Task: estimate the HISS result for vanadium (#223).
Answer: V/N 13.1 Å^3/atom
Measurements on V (Im-3m) find a volume of 13.85 Å³/atom (diffraction).

Q: What does DFT (PBEsol) give for barium oxide (#176)?
A: The lowest zone-centre optic mode frequency (negative when imaginary) is 37.60 cm⁻¹, the direction-averaged lattice contribution to the thermal conductivity at 300 K is 2.687 W m⁻¹ K⁻¹, the κL (⊥ c, 300 K) is 1.668 W m⁻¹ K⁻¹, the phonon thermal conductivity along the c-axis at 300 K is 4.726 W m⁻¹ K⁻¹ and the isotopically pure lattice thermal conductivity κ_pure at 300 K, averaged over x, y and z is 2.693 W m⁻¹ K⁻¹.
Experiment gives BaO (Fm-3m) a thermal conductivity of 3 W/(m K) (ceramic, 298 K) and a thermal conductivity of 2.3 W/(m K) (300 K).